According to PBE, gallium aluminum nitride (GaAl2N3) in Immm (remark: without LO-TO splitting) has a maximum zone-center phonon frequency (no LO-TO splitting) of 630 cm-1.

According to r2SCAN, NaMgF3 in Cmcm (started as Cmc21) has a G_H of 38.46 GPa, an E_Hill of 97.87 GPa, a total energy with respect to the Pnma structure of 28.15 meV atom⁻¹, a Poisson's ratio ν_H in the Hill approximation of 0.272 and a polycrystalline longitudinal elastic wave velocity v_l of 6.221 km s⁻¹. In experiments on NaMgF3 (orthorhombic perovskite), the shear modulus is 46.7 GPa (298 K, isotropic average).

According to PBE, ScGaN2 in P4/mmm (on the lattice of ScInN2) has a C44 of 121.3 GPa.

According to WC, VHf3CN3 in Amm2 (without spin polarization) (remark: doubtful: it includes the strain energy of another functional's geometry) has an energy relative to the solution obtained from ferromagnetic initial spins of 7.93 meV per V atom.

At the HSEsol level, ordered Cs2Hf0.5Ti0.5Cl6 in R-3m (4 GPa) shows a calculated E_gap of 3.58 eV.

According to PBE, ordered CsTa0.5Nb0.5O3 in P4/mmm (remark: doubtful) has an orientationally averaged effective hole mass (harmonic average) of 0.594 mₑ.

According to TPSS, tungsten ruthenium iridium oxide (WRuIr2O8) in Pmmm (remark: doubtful: it includes the strain energy of another functional's geometry) has an E_form of -1.10 eV atom⁻¹.

At the WC level, monoclinic HfO2 (remark: doubtful) shows an orientationally averaged effective hole mass (harmonic average) of 2.690 mₑ.

According to PBEsol, t-ZrO2 (uniaxial [001] strain of +3%, laterally clamped) has a calculated smallest direct gap of 4.141 eV. Experimentally, ZrO2 (tetragonal, P42/nmc) has a smallest direct gap of 5.87 eV (film, nanostructure, 5 nm layers in Al2O3 nanolaminate, Al2O3 absorption subtracted, optical transmission and reflection).

According to GFN1-xTB (tight binding), WMo2VS8 in Imm2 (-3.6% biaxial strain in the (010) plane, other dimensions held) (remark: doubtful: it relaxed to a cell whose proportions differ from the given one's by over 8%) has a density of states within about 0.4 eV of the Fermi energy of 0.358 states/eV per atom, an energy difference ΔE with respect to the unstrained lattice of 24.81 meV atom⁻¹ and a mean in-plane normal stress in the tension-positive convention of -7.130 GPa.

At the r²SCAN+D3(BJ) level, Ge2CO2 in I-4m2 (-0.5% biaxial strain in the (001) plane) shows a calculated smallest direct gap of 2.016 eV.

According to PBE+D3(BJ), ordered MoS1.75Se0.25 in P3m1 (-4.5% biaxial strain parallel to (0001), zero out-of-plane strain) has an energy difference ΔE with respect to the unstrained lattice of 69.43 meV atom⁻¹ and a mean in-plane normal stress in the tension-positive convention of -15.17 GPa.

At the PBE level, InGa3Al2P6 in Cm shows an E_form of -0.44 eV atom⁻¹.

At the r2SCAN level, SiO2 in C2221 (-2% isotropic strain within the (001) plane) shows an atomic volume of 14.4 Å³/atom. Experiment gives unstrained SiO2 (C2221) a volume of 15.08 Å³/atom (diffraction).

According to PET-OMAD-S (machine-learned potential), LiCu2 intermetallic in P-3m1 has a G_H of 32.43 GPa, an E_Hill of 86.37 GPa, a C11 of 163.7 GPa, a C12 of 72.15 GPa, a C13 of 35.59 GPa and a C33 of 159.8 GPa.

According to MACE-MPA-0 (machine-learned potential), calcium zinc oxide (CaZn3O4) in Pm has an E_form of -1.89 eV atom⁻¹.

According to PBEsol, Al3B5N8 in Imm2 (remark: doubtful: it includes the strain energy of another functional's geometry) has an E_form of -0.79 eV atom⁻¹.

According to B3LYP, ordered Zr0.25Ti0.75O2 in Immm has a calculated smallest direct gap of 3.929 eV.

According to PBE, cadmium niobium selenide (CdNb2Se6) in P42/mnm (same cell size and shape as ZnNb2Se6) has a density of states within about 0.4 eV of the Fermi energy of 0.458 states/eV per atom.

At the PBEsol level, tantalum niobium carbide (Ta2NbC3) in Immm (same cell size and shape as Ta2VC3) shows a mean nearest-neighbour (NN) spacing of 2.170 angstrom and an average nearest-neighbor distance at the 6-coordinate Nb site of 2.185 angstrom.

According to PET-MAD-S 1.6 (machine-learned potential), tantalum vanadium oxide (Ta3VO10) in Amm2 (+2.25% isotropic strain within the (100) plane) has an atomic volume of 17.0 Å³/atom.

At the PBE level, RhCu intermetallic in P3m1 shows a density of states within about 0.2 eV of the Fermi energy of 1.048 states/eV per atom and a Fermi velocity averaged over the Fermi surface of 3.396 10⁵ m/s.

According to revPBE, lead hafnium tungsten sulfide (PbHf2W2S6) in P4/mmm (remark: doubtful: it includes the strain energy of another functional's geometry) has an E_form of -0.60 eV atom⁻¹.

At the MACE-MPA-0 (machine-learned potential) level, orthorhombic perovskite PbBaO3 (initial space group C2/m) shows an atomic volume of 16.4 Å³/atom. In experiments on PbBaO3 (Imma), the volume is 15.44 Å³/atom (diffraction).

At the PBEsol level, anatase TiO2 in I41/amd (remark: without LO-TO splitting) shows a maximum zone-center phonon frequency (no LO-TO splitting) of 621 cm-1. In experiments on it, the highest zone-centre phonon is 639 cm⁻¹ (anatase, powder, Raman).

At the r2SCAN level, B2 MgY in Pm-3m shows an atomic volume of 27.8 Å³/atom. In experiments on it, the volume is 27.20 Å³/atom (diffraction).

At the r2SCAN level, WSSe in R3m (remark: doubtful: it includes the strain energy of another functional's geometry) shows an E_form of -0.73 eV atom⁻¹.

At the PBE level, ordered PbS0.25Se0.25Te0.5 in Pmm2 (-1.6% isotropic strain within the (001) plane) shows an energy difference ΔE with respect to the unstrained lattice of 4.382 meV atom⁻¹ and a mean in-plane normal stress in the tension-positive convention of -1.401 GPa.

At the PBE level, yttrium gallium phosphide (YGaP2) in P-4m2 shows an E_form of -0.60 eV atom⁻¹.

According to PBEsol, lithium iron nitride (LiFeN) in P63mc (-0.75% uniaxial deformation along [0001]) has an energy difference ΔE with respect to the unstrained lattice of 0.239 meV atom⁻¹ and an applied uniaxial stress (σ > 0 for tension) of -0.718 GPa.

At the CHGNet 0.3.0+D3(BJ) (machine-learned potential) level, InAlO3 in Imma (-1% biaxial strain in the (010) plane) shows an energy difference ΔE with respect to the unstrained lattice of 2.425 meV atom⁻¹ and a mean in-plane normal stress in the tension-positive convention of -4.087 GPa.

According to MACE-MPA-0 (machine-learned potential), zirconium niobium nitride (ZrNbN2) in P-6m2 (+1% isotropic strain within the (0001) plane) has a softest optical mode frequency at q = 0 (negative if unstable) of 163.9 cm-1.